Simulation summary

PBE run on BaMgTiS4 (I-4) finished: E_f = -1.54 eV/atom
r²SCAN run on kieserite-type MgSeO4·H2O finished: E_f = -1.42 eV/atom [lab value: MgSeO4(H2O)1 (phase not stated): formation enthalpy -1294.4 kJ/mol (298 K)]
r²SCAN run on EuZn2Sb2 (P-3m1, trigonal) finished: largest atomic magnetic moment = 6.89 μB, μ_0M = 0.62 T, Fermi-level spin polarization magnitude = 81 %, ferromagnetic stabilization energy relative to the lowest competing magnetic order = 1 meV per magnetic atom [lab value: saturation moment per atom 1.318 μB (trigonal, single crystal, in a saturating field, 1.72 K, SQUID magnetisation)]
r²SCAN run on KTlI2 (C2/m, monoclinic) finished: crystallographic density D_x = 4.21 g/cc, formation energy ΔE_cp relative to the most competing phases = 37 meV/atom, E_coh = 2.56 eV/atom